compound & space group & system & method & remark & result & measured \\
\hline
KCuTiN2 & P-4m2 & -0.5% biaxial strain in the (001) plane & DFT (LDA) & doubtful & avg. in-plane stress (+ = tension) -1.484 GPa & - \\
magnesium manganese telluride (MgMnTe2) & No. 115 & uniaxial strain ∥ [001]: +2.4%, transverse dimensions constant & DFT-PBE & - & mean NN distance 2.769 angstrom; shortest Te–neighbor distance in the first coordination shell 2.747 angstrom; maximum distance from Te to its first-shell neighbors 2.835 angstrom & - \\
ordered Ta0.25Nb0.75W & No. 65 & shear strain of +4.5% between the [001] and [010] directions & DFT-PBE & - & density of states N(E) averaged over approximately EF ± 0.2 eV 0.699 states/eV per atom; strain-induced change in total energy 11.20 meV/atom; τ 4.662 GPa & - \\
Ca3ZnO4 & P4/mmm & - & DFT-PBEsol & - & me* 0.39 m_0 & - \\
ordered Sn0.5Si0.5O2 & No. 5 & - & MACE-MPA-0+D3(BJ) (machine-learned potential) & - & E_form -2.22 eV/atom & - \\
huntite-type LaFe3B4O12 & - & - & revTPSS & not the ground state; doubtful & direction-averaged hole mass mh (harmonic mean) 2.794 m_0 & - \\
2H-WSSe & - & (0001) in-plane biaxial strain of -1% & PET-OMat-S+D3(BJ) (machine-learned potential) & - & volume per atom 18.4 Å^3/atom & - \\
SnFe3Ge2 & P-6m2 & spins ferromagnetic & DFT (LDA) & doubtful: it includes the strain energy of another functional's geometry & E_form -0.03 eV/atom & - \\
Ti2Ir3Pt3B2 & P4mm & at 12 GPa & PBE+rVV10L & - & computed Eg 0.00 eV & - \\
YScAl2N4 & P2/m & -1.5% biaxial strain in the (001) plane, other dimensions held & HSEsol & doubtful: the k-points may have missed a band edge, or a crossing of bands & computed Eg 1.55 eV & - \\
Sb2S3 & Pnma & +0.75% uniaxial strain along [010] & PBE+D3(BJ) & - & a-axis length 11.15 angstrom; cell length b 3.875 angstrom; lattice constant c 10.89 angstrom; ρ 4.793 g/cm³; mean NN distance 2.545 angstrom; shortest S–neighbor distance in the first coordination shell 2.501 angstrom & Sb2S3 (Pnma): a = 11.33, b = 3.83, c = 11.25 Å (diffraction, on the paper's own axes); unstrained Sb2S3 (stibnite, Pnma): density = 4.63 g/cm³ (calculated from X-ray cell) \\
ferroelectric orthorhombic hafnium oxide & - & - & DFT-r2SCAN & - & direction-averaged hole mass mh (harmonic mean) 1.897 m_0 & - \\
GeBi4Te7 & No. 164 & - & DFT (LDA) & - & computed Eg 0.33 eV & band gap = 0.21 eV (powder, temperature dependence of resistivity in the intrinsic region) \\
Tl3ClBr2 & No. 187 & - & MACE-MPA-0 (machine-learned potential) & - & c44 9.15 GPa & - \\
ordered In0.4Ga0.4Al0.2P & No. 5 & chemically ordered, C2 & DFT-PBEsol & doubtful: it relaxed to a cell whose proportions differ from the given one's by over 8% & volume per atom 22.2 Å^3/atom & - \\
lead cadmium telluride (Pb3CdTe4) & No. 74 & (100) in-plane biaxial strain of -2.4% & GFN1-xTB (tight binding) & - & strain-induced change in total energy 26.27 meV/atom; avg. in-plane stress (+ = tension) -6.380 GPa & - \\
Nb2WMoS8 & P-6m2 & +0.5% uniaxial strain along [11-20] & r²SCAN+rVV10 & doubtful & density of states N(E) averaged over approximately EF ± 0.4 eV 0.345 states/eV per atom & - \\
intermetallic EuGaAl3 & No. 119 & - & SevenNet-l3i5 (machine-learned potential) & - & volume per atom 21.5 Å^3/atom & - \\
Zn3SSe2 & No. 156 & - & DFT (LDA) & - & volume per atom 20.8 Å^3/atom & - \\
B8 aluminum phosphide & - & under biaxial strain of +1% in the (0001) plane, other dimensions fixed & DFT-PBEsol & - & density of states N(E) averaged over approximately EF ± 0.2 eV 0.160 states/eV per atom; Fermi-surface average of vF 6.081 10⁵ m/s; strain-induced change in total energy 2.574 meV/atom; avg. in-plane stress (+ = tension) 2.461 GPa & - \\
Li2SrGeS4 & No. 121 & (001) in-plane biaxial strain of +1.6% & DFT (LDA) & - & me* 0.41 m_0 & - \\
CsCl-type RbI & Pm-3m & - & SevenNet-l3i5 (machine-learned potential) & - & volume per atom 45.0 Å^3/atom & RbI (Fm-3m): volume = 49.21 Å³/atom (diffraction) \\
In3PAs2 & No. 156 & - & PET-OMAD-S (machine-learned potential) & - & volume per atom 27.3 Å^3/atom & - \\
titanium tungsten silicide (TiWSi4) & No. 38 & (001) in-plane biaxial strain of +0.8% & SevenNet-0 (machine-learned potential) & - & volume per atom 14.2 Å^3/atom & - \\